{"formula": "Ba2OI2", "sg": "Ibam", "case": "P-on-O substitution, 1 in every 10 substituted", "xc": "r²SCAN", "remark": "doubtful", "largest spin moment on one atom [μB]": 0.548}
{"formula": "Mg2CdHgI8", "sg": "Pm", "xc": "PET-MAD-S 1.6+D3(BJ) (machine-learned potential)", "volume [Å³/atom]": 40}
{"formula": "TiCr2Si6", "sg": "C222", "case": "(001) face, 6.3 Å slab", "xc": "MACE-MPA-0 (machine-learned potential)", "surface energy [J/m2]": 1.9}
{"formula": "Ta2NbTe6", "sg": "C2/m", "case": "(010) face, 3.6 Å slab", "xc": "GGA-PBEsol", "density of states within about 0.2 eV of the Fermi level [states/eV per atom]": 0.833}
{"formula": "2H-CuGaO2", "sg": "P63/mmc", "case": "(10-10) surface, 7.6 Å film", "xc": "PET-MAD-S 1.6 (machine-learned potential)", "surface energy [J/m2]": 0.9}
{"formula": "Cs5Sr2Sb3", "sg": "I4/mmm", "case": "(100) face, 11.7 Å slab", "xc": "GGA-PBEsol", "mean distance to the nearest neighbour [Å]": 3.566, "distance between the film's outermost nuclei [Å]": 10.57, "shortest distance between two atoms [Å]": 3.225}
{"formula": "NaAg2SbS4", "sg": "I-42m", "case": "neutral Na antisite on the Sb site, 32 atoms per supercell", "xc": "vdW-DF", "remark": "doubtful", "computed widest gap near the Fermi level [eV]": 0.449}
{"formula": "In2GaP3", "sg": "P3m1", "case": "neutral Ga antisite on the In site (site 1 of 4), relative to the pure elements, supercell of 36 atoms", "xc": "MACE-MPA-0 (machine-learned potential)", "formation energy [eV]": -0.4}
{"formula": "InAl2As2P", "sg": "P3m1", "case": "neutral P antisite on the As site (next to 4 Al), relative to the pure elements, supercell of 54 atoms", "xc": "LDA", "remark": "doubtful: it includes the strain energy of another functional's geometry", "formation energy [eV]": -0.1}
{"formula": "W2GeSi3", "sg": "Cmmm", "case": "neutral Si-site vacancy (next to 2 Ge, 3 Si and 5 W), relative to the pure elements, supercell of 24 atoms", "xc": "r2SCAN+D3(BJ)+SOC", "remark": "doubtful: it includes the strain energy of another functional's geometry", "formation energy [eV]": 2.5}
{"formula": "HfVN2", "sg": "P-6m2", "case": "(11-20) face, 3.6 Å slab", "xc": "r²SCAN", "remark": "doubtful", "work function [eV]": 2.6}
{"formula": "BiNbO4 (bismuth niobate)", "sg": "Pnna", "case": "Sb-on-Bi substitution, 1 in every 8 substituted", "xc": "HSE06@PBE", "computed widest gap near the Fermi level [eV]": 4.330, "computed gap between filled and empty levels [eV]": 4.330, "experiment": "BiNbO4 (Pnna): optical gap 3.08 eV (at an unstated temperature, by diffuse reflectance, on a polycrystal)"}
{"formula": "MgSc2Al", "sg": "Fm-3m", "case": "(110) face, 7.3 Å slab", "xc": "SevenNet-l3i5 (machine-learned potential)", "surface energy [J/m2]": 0.9}
{"formula": "wurtzite indium(III) arsenide", "sg": "P63mc", "case": "(10-10) face, 7.4 Å slab", "xc": "r2SCAN+rVV10", "ionization energy [eV]": 5.2, "experiment": "InAs (F-43m): ionisation energy 5.31 eV (photothreshold)"}
{"formula": "dhcp aluminum", "xc": "GGA-PBEsol", "lattice constant a [Å]": 2.834, "lattice constant c [Å]": 9.343, "density [g/cm³]": 2.758, "mean distance to the nearest neighbour [Å]": 2.834, "shortest distance between two atoms [Å]": 2.834, "experiment": "Al (Fm-3m): density 2.71 g/cm³ (rolled)"}
{"formula": "Ta2WMo2", "sg": "C2/m", "xc": "PET-OMAD-S (machine-learned potential)", "remark": "without LO-TO splitting", "highest zone-center phonon frequency [cm-1]": 229}
{"formula": "hcp zinc", "xc": "r²SCAN", "volume [Å³/atom]": 14, "experiment": "volume 15.21 Å³/atom (diffraction)"}
{"formula": "D019 MoRh3", "sg": "P63/mmc", "case": "(0001) surface, 6.6 Å film", "xc": "GGA-PBE", "mean distance to the nearest neighbour [Å]": 2.637, "distance between the film's outermost nuclei [Å]": 4.306, "shortest distance between two atoms [Å]": 2.628}
{"formula": "LaGe2NbO8", "sg": "I-4m2", "xc": "r²SCAN", "bulk modulus [GPa]": 178}
{"formula": "MnP-type nickel germanide", "xc": "r2SCAN+rVV10", "density of states within about 0.2 eV of the Fermi level [states/eV per atom]": 0.292}
{"formula": "LiAg3", "sg": "P63/mmc", "case": "(0001) surface, 11.7 Å film", "xc": "r²SCAN", "density of states at the Fermi level [states/eV per atom]": 0.395}
{"formula": "Mn3Ir", "case": "(0001) film, thickness t ≈ 8 Å", "xc": "GGA-PBEsol", "work function [eV]": 5.1}
{"formula": "Na2Mg2SbP", "sg": "Cm", "xc": "MACE-MPA-0 (machine-learned potential)", "bulk modulus [GPa]": 27}
{"formula": "As2O3 (arsenic(III) oxide)", "sg": "Fdd2", "case": "sheet, layer number N = 1", "xc": "HSE06@PBE", "computed band gap [eV]": 5.3, "experiment": "bulk As2O3 (monoclinic, P21/c): band gap 4.0 eV"}
{"formula": "SrAs2O6", "sg": "P-31m", "case": "(11-20) surface, 7.4 Å film", "xc": "GGA-PBEsol", "electron affinity [eV]": 4.7}
{"formula": "Si3GeCSn", "sg": "Cm", "xc": "r²SCAN", "formation energy [eV/atom]": 0.4}
{"formula": "LiAg3Cl4", "sg": "C2/m", "case": "(100) face, 19.1 Å slab", "xc": "MS2", "ionization energy [eV]": 6.1}
{"formula": "Ga4SbAs3", "sg": "P-43m", "xc": "GGA-PBE", "volume [Å³/atom]": 25}
{"formula": "Th2Al", "sg": "I4/mcm", "case": "(101) face, 9.0 Å slab", "xc": "GGA-PBEsol", "surface energy [J/m2]": 1.4}
{"formula": "K5AuAs2", "sg": "P63/mmc", "xc": "revPBE", "volume [Å³/atom]": 37, "experiment": "volume 34.15 Å³/atom (diffraction)"}
{"formula": "layered Li2MnO3", "sg": "C2/m", "case": "P substituting for O (site 2 of 2), 1 in 18", "xc": "r²SCAN", "lattice constant a [Å]": 5.010, "lattice constant b [Å]": 8.613, "lattice constant c [Å]": 5.120, "mean distance from the doped site to its 6 nearest neighbours [Å]": 2.291, "change in volume per atom [%]": 5.548}
{"formula": "LiMg2Sn", "sg": "Cm", "xc": "PET-OMat-S (machine-learned potential)", "bulk modulus [GPa]": 32}